Simulation summary

Crystal & Symmetry & Case & Theory & Remark & Result & observed \\
\hline
RuCoSi2 & P21 & -3% biaxial strain in the (001) plane & DFT (PBEsol) & - & electronic DOS in a window of about ±0.2 eV centered on the Fermi energy 0.710 states/eV per atom; strain energy per atom 23.31 meV per atom; average of the two in-plane principal stresses (tension taken as positive) -11.17 GPa & - \\
ZnHfO3 & R3c & - & DFT (PBE) & - & electron effective mass 0.40 m_0 & - \\
gaspéite (nickelous carbonate) & - & [11-20]–[1-100] shear strain: +1.5% & MACE-MPA-0 (machine-learned potential) & - & strain energy per atom 0.563 meV per atom; shear stress 1.312 GPa & - \\
GeSb$_2$S$_4$ & I-4m2 & - & DFT-LDA & - & formation energy -0.32 eV per atom & - \\
tetragonal WSi2 & I4/mmm & -1% biaxial strain in the (001) plane & DFT (PBEsol) & - & electronic DOS in a window of about ±0.2 eV centered on the Fermi energy 0.088 states/eV per atom; strain energy per atom 4.464 meV per atom; average of the two in-plane principal stresses (tension taken as positive) -5.468 GPa & - \\
ordered W$_{0.25}$Mo$_{0.75}$ & P2/m & - & EAM (force field) & - & average volume per atom 15.8 Å3/atom & - \\
In2SeS & - & sheet, +2.4% biaxial strain in its plane & DFT (PBE) & - & strain energy per atom 7.922 meV per atom; average in-plane stress σ$_{2D}$ (+ tensile, − compressive) 1.483 N/m & - \\
Ba$_2$YbSbO$_6$ & Fm-3m & - & MACE-MPA-0+D3(BJ) (machine-learned potential) & - & Hill-averaged shear modulus G$_H$ 54.50 GPa; E$_{VRH}$ 138.1 GPa; c$_{11}$ 199.2 GPa; c$_{12}$ 48.60 GPa; c$_{44}$ 43.80 GPa; Hill-averaged Poisson ratio 0.267 & - \\
SnTaS$_2$Te$_2$ & - & two-dimensional (2D) nanosheet & r2SCAN meta-GGA & - & work function φ 4.98 eV & - \\
Ir3Ni3Cd8 & C2/m & +1.6% biaxial strain in the (010) plane & DFT (PBE) & - & electronic DOS in a window of about ±0.4 eV centered on the Fermi energy 0.769 states/eV per atom; strain energy per atom 3.050 meV per atom; average of the two in-plane principal stresses (tension taken as positive) 1.877 GPa & - \\
2H-indium monoarsenide & - & - & PET-MAD-S 1.6 (machine-learned potential) & - & bulk modulus B$_0$ 56 GPa & InAs (zincblende, F-43m): bulk modulus = 60 GPa \\
TiSiO$_4$ (titanium orthosilicate) & P-6m2 & under uniaxial strain of +3% in the [1-100] direction, other dimensions fixed & DFT-LDA & - & average nearest-neighbour interatomic distance 1.667 angstrom; d$_{min}$(Ti–first shell) 1.800 angstrom; d$_{max}$ from Ti to its first coordination shell 1.814 angstrom & - \\
Li2PtF6 & P42/mnm & +3% biaxial strain in the (001) plane & DFT (PBEsol) & without LO-TO splitting & top zone-centre optical mode 618 cm⁻¹ & - \\
ScYN$_2$ & P3m1 & - & DFT (PBEsol) & - & c$_{13}$ 97.04 GPa; c$_{33}$ 201.5 GPa; c$_{44}$ 104.9 GPa; Hill-averaged Poisson ratio 0.339; polycrystalline longitudinal elastic wave velocity v$_l$ 6.865 km/s; v$_t$ (polycrystal) 3.385 km/s & - \\
Mg$_2$SbBr & R3m & - & PBE+D3(BJ) & - & volumetric mass density 3.295 g/cm³; average nearest-neighbour interatomic distance 2.722 angstrom; lattice parameter a 4.691 angstrom; unit-cell edge length c 19.86 angstrom; ⟨d$_{NN}$⟩ (Sb site, 4-fold coordination) 2.704 angstrom & - \\
WCu & Pmma & - & DFT-LDA & - & computed band gap 0.00 eV & - \\
Sn4GeSi3 & R3m & +0.5% biaxial strain in the (0001) plane & r2SCAN meta-GGA & - & electronic DOS in a window of about ±0.2 eV centered on the Fermi energy 0.138 states/eV per atom & - \\
Tb3Ni5Ga & Imma & - & DFT (PBE) & - & average volume per atom 16.9 Å3/atom & - \\
K$_2$TlCrF$_6$ & Fm-3m & - & PBE+U & - & largest on-site spin moment 2.920 μ_B & - \\
SnGeSi4O12 & C2 & at 2 GPa & DFT (PBEsol) & - & average volume per atom 12.8 Å3/atom & - \\
Ge$_2$HfTiO$_6$ & Fm-3m & - & SevenNet-0 (machine-learned potential) & - & lowest Γ-point phonon frequency excluding acoustic modes (imaginary reported as negative) -296.4 cm⁻¹ & - \\
elpasolite Cs$_2$KInF$_6$ & Fm-3m & [110]–[001] shear strain: +3% & PET-MAD-S 1.6 (machine-learned potential) & - & strain energy per atom 0.642 meV per atom; shear stress 0.356 GPa & - \\
Si$_2$GeO$_6$ & C222 & - & WC & - & formation energy -2.25 eV per atom & - \\
Li2TiWO6 & P4/m & - & HSE06 hybrid DFT & - & computed smallest valence-to-conduction band gap at the same k-point 3.226 eV & - \\
Hf6CoNi3Si6 & Cm & +0.75% biaxial strain in the (001) plane & DFT (PBEsol) & - & d$_{max}$ from Si to its first coordination shell 2.943 angstrom; perpendicular strain ε$_⊥$ along the (001) normal -0.504 % & - \\
SbInSe$_2$Te & R3m & - & PBE+D3(BJ) & - & formation energy -0.29 eV per atom & - \\
Ca$_2$CdSb & Amm2 & - & DFT-LDA & - & electronic DOS in a window of about ±0.2 eV centered on the Fermi energy 0.287 states/eV per atom; ⟨v$_F$⟩ 4.811 10⁵ m/s; Hill-averaged shear modulus G$_H$ 27.83 GPa; E$_{VRH}$ 68.98 GPa; Hill-averaged Poisson ratio 0.239; polycrystalline longitudinal elastic wave velocity v$_l$ 4.163 km/s & - \\
HfSiC$_2$ & P6$_3$mc & -1.5% (0001) biaxial strain & HSE06@PBE & - & computed band gap 1.46 eV & - \\
BaSrZr$_2$O$_6$ & Fm-3m & - & DFT (PBE) & - & electron effective mass 0.51 m_0 & - \\
Pr$_2$Cr$_{17}$B$_3$ & R-3m & - & DFT (PBE) & - & formation energy 0.18 eV per atom & - \\
InGaO3 & R-3 & +1.2% biaxial strain in the (0001) plane & PET-OMAD-S+D3(BJ) (machine-learned potential) & - & average volume per atom 11.2 Å3/atom & unstrained InGaO3 (P63/mmc): volume = 11.42 Å³/atom (diffraction) \\
W$_2$Mo$_2$Se$_3$STe$_4$ & - & two-dimensional (2D) nanosheet, +1% in-plane biaxial strain & DFT (PBE) & - & computed smallest valence-to-conduction band gap at the same k-point 1.227 eV & - \\